HSE06 run on barium copper oxide (BaCu₂O₂) in I4₁/amd, at p = 9 GPa finished: theoretical band-gap energy = 2.77 eV
LDA run on zirconium sulfide (ZrS₂) in R-3m finished: theoretical band-gap energy = 0.71 eV; vs lab value: ZrS2 (1T octahedral layered, P-3m1): band gap = 1.68 eV